vdW-DF-cx run on Zn1 Zr2 (I4/mmm) finished: computed band gap = 0.00 eV
vdW-DF-cx run on Bi1 In1 S2 Se1 (Pnma) finished: computed band gap = 1.05 eV
HSE06 run on Hg2 O4 Te1 (C2/c) finished: computed band gap = 2.62 eV
r2SCAN run on O4 Te1 Zn1 (P2/c) finished: computed band gap = 1.49 eV
DD-r²SCANH with spin-orbit coupling run on BaSiN2 (Cmce) finished: computed band gap = 4.81 eV; vs experiment: band gap = 4.1 eV (powder, diffuse reflectance)
HSE06 run on pyrite-type MgSe2 (Pa-3) finished: computed band gap = 2.64 eV
r2SCAN run on Cu2Zn (P-3m1) finished: computed band gap = 0.00 eV
r²SCANh run on 2H-CuScO2 (P63/mmc) finished: computed band gap = 3.36 eV; vs experiment: CuScO2 (3-layer polytype, R-3m): optical gap = 3.88 eV (powder, UV-vis absorption spectra)
DD-RSH-CAM with spin-orbit coupling run on Mg2CdTeS2 (Cmc21) finished: computed band gap = 3.72 eV
HSE06 run on Hf1 O6 Ti2 (C2/m) finished: computed band gap = 4.70 eV
HSEsol run on Cd1 Te3 Zn2 (Cc) finished: computed band gap = 1.94 eV
HSE06 run on Ba2 Cl1 In1 O3 (P4/nmm) finished: computed band gap = 3.48 eV
r²SCAN+rVV10 run on Bi2 S2 Te1 (R3m) finished: computed band gap = 0.93 eV
evGW0 run on Be1 Mg1 Se2 (I-42d) finished: computed band gap = 4.69 eV
vdW-DF-cx run on Ga1 Pt1 Sr2 (Amm2) finished: computed band gap = 0.00 eV
r2SCAN run on Au1 O2 Sr1 (C2/m) finished: computed band gap = 1.83 eV
DD-RSH-CAM with spin-orbit coupling run on ScGaO3 (R-3) finished: computed band gap = 7.54 eV
HSE06+D3 run on Bi2 Sn2 Te5 (P-3m1) finished: computed band gap = 0.48 eV
HSE06 run on Bi3InS6 (P21/m) finished: computed band gap = 1.81 eV
r2SCAN run on Cr4 Pb1 S8 (F-43m) finished: computed band gap = 0.00 eV
r2SCAN run on Sc5GeTe5 (C2/m) finished: computed band gap = 0.00 eV
HSE06 run on B1 strontium monotelluride finished: computed band gap = 2.44 eV; vs experiment: smallest direct gap = 3.6 eV (optical spectroscopy)
r2SCAN run on Ca1 Na1 O6 Ta2 (R32) finished: computed band gap = 0.00 eV
HSE06 run on In2 Pb1 S4 (Pnma) finished: computed band gap = 2.16 eV
r2SCAN run on Mg3 Y2 Zn3 (R3m) finished: computed band gap = 0.00 eV
HSE06 run on trigonal tellurium (P3₁21) finished: computed band gap = 0.60 eV; vs experiment: band gap = 0.33 eV
HSE06 run on Ge1 O6 Ti2 (P4₂/mnm) finished: computed band gap = 2.97 eV
HSE06 run on CaBi2Te4 (R-3m) finished: computed band gap = 1.42 eV
an optimally tuned hybrid with spin-orbit coupling run on smithsonite (zinc(II) carbonate) finished: computed band gap = 7.32 eV
HSE06 run on Li2TaN2F (P-3m1) finished: computed band gap = 2.39 eV
HSE06 run on In1 Sb2 Se1 (C2/m) finished: computed band gap = 0.21 eV
r²SCAN+rVV10 run on Cd2 Cu1 In1 Se4 (Cm) finished: computed band gap = 0.00 eV; vs experiment: Cd2 Cu1 In1 Se4 (alloy, F-43m): band gap = 1.05 eV